DFT results

According to r2SCAN, K₃Li₂CuSe₃ (#115) has a calculated minimum direct band gap of 1.54 eV.

According to HSE06, NbCoSn (#216) has a calculated minimum direct band gap of 1.68 eV.

At the HSE06+D3 level, Zn₂TiSe₄ (#121) shows a calculated minimum direct band gap of 3.11 eV, a density ρ of 4.84 g/cc and an E_compound − E_competing phases of 195 meV per atom.

At the HSE06 level, AgPb2BS4 (Amm2) shows a calculated minimum direct band gap of 1.91 eV.

At the HSE06 level, Tl2SnTe5 (I4/mcm) shows a calculated minimum direct band gap of 0.32 eV.

At the HSE06 level, double perovskite barium gadolinium niobate (#87) shows a calculated minimum direct band gap of 4.57 eV.

According to r2SCAN, SrEuCl₂F₂ (#129) has a calculated minimum direct band gap of 1.32 eV.

At the PBE level, KWF7 (R3m) shows a calculated minimum direct band gap of 4.34 eV.

According to r2SCAN+rVV10, vacancy-ordered double perovskite Cs2SnCl6 (Fm-3m) has a calculated minimum direct band gap of 3.06 eV. Experiment gives it a band gap of 3.9 eV (vacancy-ordered double perovskite).

According to HSE06, NbReO₆ (#11) has a calculated minimum direct band gap of 3.88 eV.

At the PBE+U level, LiFeF₆ (#148) shows a calculated minimum direct band gap of 2.07 eV.

According to HSE06, K₂AuSb (#63) has a calculated minimum direct band gap of 1.59 eV.

At the r2SCAN level, spinel MnSc₂Se₄ shows a calculated minimum direct band gap of 1.30 eV.

At the HSEsol level, BiSbBr₂ (#12) shows a calculated minimum direct band gap of 1.05 eV, a density ρ of 6.01 g/cc and an E_compound − E_competing phases of 127 meV per atom.

At the HSE06+D3 level, cubic indium zinc sulfide (#227) shows a calculated minimum direct band gap of 2.74 eV, a density ρ of 4.83 g/cc and an E_compound − E_competing phases of -17 meV per atom. When it is measured, the density is 4.74 g/cm³ (spinel, prepared at 40 kbar and 670 K, quenched). When ZnIn2S4 (P63mc) is measured, the band gap is 2.46 eV (powder, diffuse reflectance).

According to HSE06, Ta₄Rh₅Sb₅ (#82) has a calculated minimum direct band gap of 1.99 eV.